Calculated properties

rhombohedral HoCsSe₂ (No. 166) / PBEsol / net moment: 1.00 μB/atom
1T-platinum(IV) selenide / BEEF-vdW (remark: doubtful: it relaxed to a cell whose proportions differ from the given one's by over 8%) / bulk modulus: 21 GPa
Mg2Cd2CoCu3 (P4/mmm), 2 + 2 superlattice / HSE06 (remark: doubtful: differences from other cells or methods may come from unequal k-meshes, smearings or other settings) / net moment: 0.22 μB/atom
hexagonal NpAl₂ (No. 191) / LDA / net moment: 1.07 μB/atom; vs experiment: NpAl2 (cubic, Fd-3m): saturation moment per atom = 0.533 μB (magnetization)
WCo (Pmma) / LDA (remark: doubtful: it includes the strain energy of another functional's geometry) / energy of formation: -0.02 eV/atom
GeSb₂Se₄, ultrathin sheet, two monolayers stacked with a 180° twist, selenium above germanium / LDA (remark: doubtful: the k-mesh, or the interpolation on it, may be too coarse) / work function: 5.75 eV
tetragonal YNbO4 (I41/a) / r2SCAN / onset of strong absorption (10 per μm): 4.764 eV / reflectance at 589 nm: 14.52 % / refractive index at 589 nm: 2.232 / extinction coefficient at 589 nm: 0.000 / refractive index at 193 nm: 2.517
Ba2OTe (P4/nmm) / r2SCAN / volume: 32.3 Å³/atom; vs experiment: volume = 31.49 Å³/atom (200 K, diffraction)